Calculations on In2Ga5P6Sb in #160 (on the lattice of In2Ga5As6Sb) with PET-OMAD-S (machine-learned potential) (remark: without LO-TO splitting) yield a highest zone-center phonon of 326 cm⁻¹.
With hybrid DFT (HSE06), we obtain for HfSiO4 in I41/amd (+1% uniaxial strain along [001]) (remark: without LO-TO splitting) a highest zone-center phonon of 1020 cm⁻¹. Experimentally, unstrained HfSiO4 (I41/amd) has a highest zone-centre phonon of 1018 cm⁻¹ (Raman spectroscopy).
With PET-OMAD-S (machine-learned potential), we obtain for intermetallic Pt2CuAl in #123 (remark: without LO-TO splitting) a highest zone-center phonon of 260 cm⁻¹.
Calculations on K2Na2ZrS3Se in #8 with PET-OMat-S (machine-learned potential) (remark: without LO-TO splitting) yield a highest zone-center phonon of 367 cm⁻¹.
With hybrid DFT (HSE06), we obtain for intermetallic Cr4Ru in #87 (+2% biaxial strain in the (001) plane, other dimensions held) (remark: without LO-TO splitting) a highest zone-center phonon of 319 cm⁻¹.
Calculations on Cs2H2SSe in #6 with DFT (r2SCAN) (remark: without LO-TO splitting) yield a highest zone-center phonon of 2656 cm⁻¹.
Calculations on Ga2InN2Sb in #8 with DFT-PBEsol (remark: without LO-TO splitting) yield a highest zone-center phonon of 573 cm⁻¹.
Calculations on intermetallic PtAg3 in #221 (-1% uniaxial strain along [001]) with HISS (remark: without LO-TO splitting) yield a highest zone-center phonon of 176 cm⁻¹.
Calculations on intermetallic Pd2Cu2Sn in #107 with DFT (r2SCAN) (remark: without LO-TO splitting) yield a highest zone-center phonon of 183 cm⁻¹.
Calculations on PdPb2 in I4/mcm (on the lattice of PdIn2) with HSE12s (remark: without LO-TO splitting) yield a highest zone-center phonon of 183 cm⁻¹.
Calculations on YPb2SbO6 in #12 (+3% shear strain between [001] and [010]) with hybrid DFT (HSE06) (remark: without LO-TO splitting) yield a highest zone-center phonon of 752 cm⁻¹.
With DFT (r2SCAN), we obtain for MgTlO6Br in P312 (remark: without LO-TO splitting) a highest zone-center phonon of 639 cm⁻¹.